GFN1-xTB (tight binding) run on Ti3HfCN3 [P4/mmm], +1.5% uniaxial deformation along [110] finished: atomic volume = 9.8 Å^3/atom
r²SCAN run on Ta3Ru3Pd2 [Pmmm], -0.75% biaxial strain in the (100) plane finished: atomic volume = 15.3 Å^3/atom
PET-OMAD-S (machine-learned potential) run on TaP [Fm-3m] finished: Voigt–Reuss–Hill shear modulus = 63.92 GPa, Young's modulus (Voigt–Reuss–Hill average) = 172.9 GPa, single-crystal elastic constant C11 = 401.1 GPa, single-crystal elastic constant C12 = 92.30 GPa, single-crystal elastic constant C44 = 32.01 GPa, Voigt-Reuss-Hill Poisson ratio ν_VRH = 0.352
r²SCAN run on NbWB2 [Amm2] finished: atomic volume = 10.8 Å^3/atom
HSE06 run on Pd4InSn2Sb [Pmm2], fixed Ni4InSn2Sb cell finished: average DOS within approximately ±0.2 eV of the Fermi level = 0.294 states/eV per atom
TM run on NbCo3Al2 [P4/mmm] (remark: doubtful: it includes the strain energy of another functional's geometry) finished: ΔE_f = -0.45 eV per atom
LDA run on ScIr2Co [P4/mmm] finished: ΔE_f = -0.47 eV per atom
r²SCAN run on Cu2ZnSiS3Te [Amm2], Cm site ordering, fraction of unlike pairs = 42% finished: conduction-band effective mass = 0.25 mₑ
GLLB-SC run on NaNbWO6 [P-421m] finished: directional harmonic mean hole mass ⟨1/m_h*⟩⁻¹ = 3.998 mₑ
HSEsol run on YbNiIn2 [Cmcm] finished: calculated energy gap = 0.00 eV
MS0 run on Li2CdSn [F-43m], fixed Li2MgSn cell finished: average DOS within approximately ±0.2 eV of the Fermi level = 0.109 states/eV per atom
PET-OMAD-S (machine-learned potential) run on Li3AgH4Se4 [P2] (remark: doubtful: it relaxed to a cell whose proportions differ from the given one's by over 8%) finished: Voigt–Reuss–Hill shear modulus = 6.02 GPa, Young's modulus (Voigt–Reuss–Hill average) = 16.32 GPa, Voigt-Reuss-Hill Poisson ratio ν_VRH = 0.356, v_L (polycrystal) = 2.767 km/s, polycrystalline shear wave velocity = 1.309 km/s, Debye temperature from elastic constants = 168.3 K
PBEsol run on ZnN6 [C2], -1% isotropic strain within the (001) plane finished: atomic volume = 13.8 Å^3/atom
PBEsol run on Pt2Pd2GeSi3 [Pm] finished: atomic volume = 15.0 Å^3/atom
PBEsol run on Fe5Co2Ni5 [C2/m] finished: bulk modulus K = 217 GPa
HSE06 run on LaAg4Al3 [R-3m] (remark: doubtful: it includes the strain energy of another functional's geometry) finished: ΔE_f = -0.21 eV per atom
HSE12s run on Y2MnPt3Si4 [P-4m2] finished: average DOS within approximately ±0.2 eV of the Fermi level = 0.409 states/eV per atom
r²SCAN run on ScAl2 [P6/mmm] finished: average DOS within approximately ±0.2 eV of the Fermi level = 0.364 states/eV per atom, average Fermi velocity = 5.850 10⁵ m/s
PBEsol run on Co2Pt6Ni [Fmmm] finished: atomic volume = 13.6 Å^3/atom
HSE06 run on Fr3KBr4 [Cmmm], +1.5% uniaxial deformation along [010] finished: length of lattice vector a = 10.34 Å, unit-cell parameter b = 14.83 Å, unit-cell edge length c = 5.148 Å, density = 4.324 g/cm³, nearest-neighbor distance averaged over all atoms = 3.593 Å, shortest K nearest-neighbour distance = 3.517 Å
LDA run on PbGe2Si5 [Pmm2] finished: optical reflectance for 589 nm light = 47.57 %, RI at 589 nm = 4.985, extinction coefficient at 589 nm = 1.487, RI at 193 nm = 0.696, extinction coefficient at 193 nm = 2.431
MACE-MPA-0 (machine-learned potential) run on Pt2Rh3Al5 [P4/mmm] finished: Voigt–Reuss–Hill shear modulus = 43.71 GPa, Young's modulus (Voigt–Reuss–Hill average) = 121.8 GPa, single-crystal elastic constant C11 = 202.6 GPa, single-crystal elastic constant C12 = 179.5 GPa, single-crystal elastic constant C13 = 180.0 GPa, single-crystal elastic constant C33 = 222.6 GPa
r²SCAN run on Nb2IrAl3 [P63/mmc] finished: ΔE_f = -0.72 eV per atom
HSE06+BSE run on GeTiO3 [Pm-3m] finished: optical reflectance for 589 nm light = 27.19 %, RI at 589 nm = 3.179
r²SCAN run on Ba2CaScTi2O9 [P-3m1] finished: length of lattice vector a = 5.666 Å, unit-cell edge length c = 6.963 Å, density = 5.141 g/cm³, nearest-neighbor distance averaged over all atoms = 2.128 Å
WC run on fct FePt, 8 GPa finished: average DOS within approximately ±0.2 eV of the Fermi level = 0.626 states/eV per atom, average Fermi velocity = 5.075 10⁵ m/s, spin polarisation in the vicinity of the Fermi level = -30.07 %, maximum site-projected spin moment = 2.769 Bohr magnetons, element-resolved orbital moment for the most magnetic element = 0.076 Bohr magnetons; vs lab value: FePt (P4/mmm): ordered moment 2.8 μB (for Fe, by neutron diffraction, on a bulk sample)
PBEsol run on Mo2S2SeTe, free-standing 2D crystal, in-plane strain: +0.8%, biaxial (remark: doubtful) finished: directional harmonic mean hole mass ⟨1/m_h*⟩⁻¹ = 0.673 mₑ
PBEsol run on MoPO5 [C2/c], 4 GPa finished: atomic volume = 11.6 Å^3/atom; vs lab value: MoPO5 (Cc) at ambient pressure: volume 12.23 Å³/atom (300 K, diffraction)
PBEsol run on CdI2-type ZrTe2, under +2.4% shear between [11-20] and [1-100] finished: average DOS within approximately ±0.2 eV of the Fermi level = 0.321 states/eV per atom, average Fermi velocity = 4.612 10⁵ m/s
LDA run on VMnCoNi [Pmmm] finished: Debye temperature from elastic constants = 602.8 K
MACE-MPA-0 (machine-learned potential) run on Sc2PtCoGa4 [Amm2] finished: atomic volume = 16.3 Å^3/atom
r²SCAN run on Ba2PdNiSb2 [P-6m2], -1.2% isotropic strain within the (0001) plane finished: atomic volume = 28.9 Å^3/atom